Calculated properties

Ga2Al3AsSb4 (Cm), -1% uniaxial strain along [010]
functional: hybrid DFT (HSE06)
longest distance from Sb to its first shell of neighbours: 2.676 Å
mean transverse strain: 0.235 %

Ag6AsPO8 (No. 146), biaxial ε∥ = -1.5%, (10-10) plane
functional: CHGNet 0.3.0 (machine-learned potential)
volume: 14.5 Å³ per atom

aluminum sulfide (No. 109), lattice fixed to that of Al2Se3
functional: DFT-PBEsol
bulk modulus: 20 GPa

AlRhU (No. 189)
functional: HISS
calculated band gap: 0.00 eV
observed: band gap 0 eV (a metal, no gap)

geikielite (MgTiO3) (R-3), -3% uniaxial strain along [0001]
functional: hybrid DFT (HSE06)
calculated band gap: 5.32 eV
observed: unstrained MgTiO3 (R-3): band gap 3.7 eV (298 K)

ordered Mg0.4Zn0.6Se (No. 44)
functional: SevenNet-0+D3(BJ) (machine-learned potential)
shear modulus (Hill average): 19.70 GPa
Young's modulus (Hill average): 52.98 GPa
Poisson's ratio (Hill average): 0.345
longitudinal speed of sound in a polycrystal: 4.334 km/s
transverse speed of sound in a polycrystal: 2.109 km/s
elastic Debye temperature: 244.6 K

Sc4SrCdO8 (No. 162)
functional: hybrid DFT (HSE06)
calculated band gap: 2.01 eV

InAl2GaCo3 (No. 12), biaxial ε∥ = -3%, (001) plane
functional: DFT-PBEsol
density of states within about 0.2 eV of the Fermi level: 0.539 states/eV per atom
spin polarisation near the Fermi level: 0.46 %
largest spin moment on one atom: 0.298 μB
mean in-plane stress, positive in tension: -11.15 GPa

RhPdO2 (R-3m)
functional: LAK
density of states within about 0.2 eV of the Fermi level: 0.143 states/eV per atom

Sn3MnSr (No. 221), lattice fixed to that of SrMnGa3
functional: DFT (LDA)
net moment: 0.30 μB per atom

Cd5MgTe6 (No. 21)
functional: GLLB-SC
hole mass (harmonic mean over directions): 0.253 m_e

scheelite-type SrMoO4 (I41/a), at 12 GPa
functional: DSH
calculated smallest direct gap: 6.714 eV

Cu3Hg4Pt (No. 47)
functional: DFT-PBEsol
volume: 16.2 Å³ per atom

PtCo3Al (Imm2), on the lattice of PtCu3Al
functional: hybrid DFT (HSE06)
net moment: 1.15 μB per atom

K3SbO4 (No. 218), (001) plane strained biaxially by -4.5%, remaining dimensions unchanged
functional: BLYP+D3
remark: doubtful
hole mass (harmonic mean over directions): 4.956 m_e

BiIn4S3 (No. 139), 3 GPa
functional: r2SCAN+D3(BJ)-ATM+SOC
density of states within about 0.2 eV of the Fermi level: 0.343 states/eV per atom

SiZrTi2O8 (No. 89)
functional: DFT (r2SCAN)
energy of formation: -2.93 eV per atom

Ru4WTa5 (No. 123)
functional: PET-OMat-S (machine-learned potential)
remark: doubtful: the cell is unstable against strain in DFT
elastic constant C44: 73.63 GPa
Poisson's ratio (Hill average): 0.393

Pd5PtAs (No. 123), (001) plane strained biaxially by +1.5%, remaining dimensions unchanged
functional: r2SCAN+rVV10
density of states within about 0.2 eV of the Fermi level: 0.649 states/eV per atom

Co6PtGe4 (P3m1), +1.5% biaxial strain in the (0001) plane
functional: hybrid DFT (HSE06)
remark: doubtful: this method may have relaxed the cell to another structure than the given one
net moment: 0.84 μB per atom

ordered Y2Si0.5Ge0.5Te (No. 65)
functional: PET-OMAD-S (machine-learned potential)
volume: 26.2 Å³ per atom

Au4PdU (No. 216)
functional: DFT-PBEsol
density of states within about 0.2 eV of the Fermi level: 3.109 states/eV per atom

ordered Mg0.5Zn1.5La (No. 123), +3% shear, axes [110] and [001]
functional: DFT-PBEsol
density of states within about 0.2 eV of the Fermi level: 0.789 states/eV per atom
energy relative to the unstrained cell: 1.990 meV/atom
shear stress: 0.949 GPa

ordered Cd0.75Hg0.25S (No. 38), biaxial ε∥ = -1.5%, (010) plane
functional: DFT (LDA)
hole mass (harmonic mean over directions): 0.289 m_e
energy relative to the unstrained cell: 2.921 meV/atom
mean in-plane stress, positive in tension: -1.264 GPa

Co3CuNi4 (Cm)
functional: PET-OMat-S (machine-learned potential)
lowest optical phonon at the zone centre (negative if imaginary): 93.74 cm⁻¹

rubidium uranate (No. 139)
functional: r2SCAN+D3(BJ)
remark: without LO-TO splitting
top optical phonon: 678 cm⁻¹

ordered Cd0.2Hg0.8Se0.4Te0.6 (No. 119)
functional: DFT (LDA)
energy of formation: -0.16 eV per atom

SnPt4Sc5 (No. 123), +0.8% axial strain in the [100] direction
functional: SCAN
density of states within about 0.2 eV of the Fermi level: 0.525 states/eV per atom

Sn3VS5Se3 (No. 8)
functional: DFT (r2SCAN)
volume: 24.1 Å³ per atom

Ni2Pt3Fe2 (No. 8)
functional: EAM (force field)
lowest optical phonon at the zone centre (negative if imaginary): 63.88 cm⁻¹

FePtAuCu (I-4m2)
functional: DFT (LDA)
volume: 13.6 Å³ per atom

ordered InAs0.4Sb0.6 (No. 44)
functional: DFT-PBEsol
volume: 31.8 Å³ per atom